DFT results

| crystal | space group | case | functional | remark | result | expt. |
|---|---|---|---|---|---|---|
| C7H7NO2Te4 | P21/c | - | rMS-RPBEl | - | electron effective mass m* 3.62 m_0 | - |
| Co3Zn2B2 | Cmmm | spin polarisation off | DFT (PBEsol) | doubtful: the average over energy may be far from the value at the Fermi level itself, and can even change the other way | DOS within ~0.4 eV of E_F 0.801 states/eV per atom | - |
| TaWCo3Cu | R3m | - | PET-OMat-S (machine-learned potential) | - | volume 12.6 Å³ per atom | - |
| Rb3ClBr2 | P-3m1 | cell parameters taken from Cs3ClBr2 | DFT (PBEsol) | - | elastic stiffness c33 12.92 GPa; elastic stiffness c44 5.13 GPa; Voigt-Reuss-Hill Poisson ratio ν_VRH 0.176; longitudinal sound velocity v_l (polycrystalline) 2.139 km s⁻¹; transverse sound velocity v_t of the polycrystalline aggregate 1.341 km s⁻¹; θ_D from elastic constants 124.0 K | - |
| chalcopyrite magnesium silicon arsenide | - | -4.5% biaxial strain parallel to (100), zero out-of-plane strain | r2SCAN meta-GGA | - | strong optical absorption onset E_onset at 10 μm⁻¹ 2.842 eV; 589 nm reflectivity 29.47 %; index of refraction at 589 nm 3.375; k (589 nm) 0.005; index of refraction at 193 nm 1.763; k (193 nm) 2.499 | - |
| Ge2Ga2Te5 | P-3m1 | - | rev-vdW-DF2 | - | volume 27.0 Å³ per atom | - |
| orthorhombic lead zirconate | - | (001) biaxial strain, ε = +3% | r2SCAN+rVV10 | - | electron effective mass m* 0.39 m_0 | - |
| C6H10F6N2Si | P2/c | - | rVV10 | - | calculated energy gap 4.29 eV | - |
| ordered Mg0.5Zn0.5LaIn | Cmme | - | SCAN+rVV10 | - | DOS within ~0.4 eV of E_F 0.874 states/eV per atom | - |
| Sc2Ti2O7 | Fd-3m | at 16 GPa | r2SCAN meta-GGA | - | volume 10.1 Å³ per atom | - |
| Hg2Mg2SeTe3 | P3m1 | - | r2SCAN meta-GGA | - | volumetric mass density 5.705 g/cm³; avg. NN distance r_NN 2.756 Å; lattice parameter along the a axis 4.545 Å; c-axis lattice parameter 14.83 Å; Mg-site bond length averaged over the 4 nearest neighbours 2.788 Å | - |
| TaTiSi3C5 | Cm | - | SevenNet-l3i5 (machine-learned potential) | - | volume 11.6 Å³ per atom | - |
| In3CuAl3Ge2 | P-62m | - | r2SCAN meta-GGA | - | incompressibility 69 GPa | - |
| La2GeBr2 | P-3m1 | - | PET-OMAD-S+D3(BJ) (machine-learned potential) | doubtful: it relaxed to a cell whose proportions differ from the given one's by over 8% | elastic stiffness c44 28.21 GPa; Voigt-Reuss-Hill Poisson ratio ν_VRH 0.317 | - |
| ordered Mg0.2Zn0.8Se0.8Te0.2 | Imm2 | - | BLYP | doubtful: it includes the strain energy of another functional's geometry | ΔH_f -0.82 eV per atom | - |
| V2Ru | I4/mmm | - | r2SCAN meta-GGA | - | volume 13.2 Å³ per atom | - |
| YIn3AlN5 | Imm2 | - | mTASK | - | electron effective mass m* 0.17 m_0 | - |
| MgLi2SiSe4 | I-42m | - | DFT (PBEsol) | - | calculated direct gap E_g,dir 2.381 eV | - |
| ZrW2S8 | P-3m1 | - | rev-vdW-DF2 | - | electron effective mass m* 0.85 m_0 | - |
| V2MoTe6 | P-6m2 | - | r2SCAN+rVV10 | - | largest on-site spin moment 1.224 μB | - |
| A15 V3Ir | - | - | DFT (PBEsol) | - | volume 13.2 Å³ per atom | volume 13.70 Å³/atom (diffraction) |
| RuRh3Co2 | P3m1 | - | mTASK | - | DOS within ~0.2 eV of E_F 0.983 states/eV per atom; spin polarisation in the vicinity of the Fermi level -17.24 %; largest on-site spin moment 2.160 μB | - |
| TiNi2Ga | P4/mmm | -1.6% biaxial strain in the (001) plane | DFT-LDA | - | DOS within ~0.2 eV of E_F 0.845 states/eV per atom; average Fermi velocity 2.920 10⁵ m/s | - |
| Co4PdPt3 | P-6m2 | - | EAM (force field) | - | volume 12.8 Å³ per atom | - |